DFT results

Formula; Space group; Case; Method; Remark; Result; observed
Z phase (NbCrN); -; +0.8% biaxial strain in the (100) plane; DFT (r2SCAN); -; volume 11.2 Å³/atom; unstrained NbCrN (P4/nmm): volume 11.36 Å³/atom (diffraction)
hexagonal UPdSb; P6_3/mmc, No. 194; -; DFT (r2SCAN); doubtful: this method may have relaxed the cell to another structure than the given one; density of states within about 0.2 eV of the Fermi level 0.898 states/eV per atom; -
trigonal SrTlO6Br; P312, No. 149; -; DD-r²SCANH; -; calculated smallest direct gap 3.594 eV; -
rhombohedral cadmium hafnate (CdHfO3); R3, No. 146; R3 order with 88% unlike pairs; MACE-MPA-0 (machine-learned potential); -; energy of formation -2.65 eV/atom; -
monoclinic In2TaNbO8; P2, No. 3; -; HSE06+BSE; -; median energy of the optical transitions 7.775 eV; -
Pd2In3; P-3m1; +2.4% biaxial strain in the (0001) plane; DFT (r2SCAN); -; "reflectance at 589 nm 58.85 %; refractive index at 589 nm 3.003; extinction coefficient at 589 nm 3.628; refractive index at 193 nm 1.209; extinction coefficient at 193 nm 1.876"; -
monoclinic Ti3SnO8; P2, No. 3; +1.5% uniaxial strain along [100]; DFT (r2SCAN); -; mean electron mass 1.62 m_e; -
tetragonal ZrPdGe2; P4/nmm, No. 129; -; MACE-MPA-0 (machine-learned potential); -; "elastic constant C44 85.86 GPa; Poisson's ratio (Hill average) 0.254; longitudinal speed of sound in a polycrystal 5.215 km/s; transverse speed of sound in a polycrystal 2.994 km/s; elastic Debye temperature 380.9 K"; -
ReAgF6; R-3; -; DFT (PBEsol); -; energy of formation -1.79 eV/atom; -
SrPbGe2O6; Fm-3m; -1.5% uniaxial strain along [111]; DFT (r2SCAN); -; volume 11.1 Å³/atom; -
orthorhombic ordered Ga0.25Al0.75P; Pmm2, No. 25; -1.5% biaxial strain in the (100) plane; DFT (PBEsol); -; volume 20.0 Å³/atom; -
tetragonal TiCoCu; I4mm, No. 107; -; EAM (force field); "doubtful: it relaxed to a cell whose proportions differ from the given one's by over 8%; without LO-TO splitting"; top optical phonon 277 cm-1; -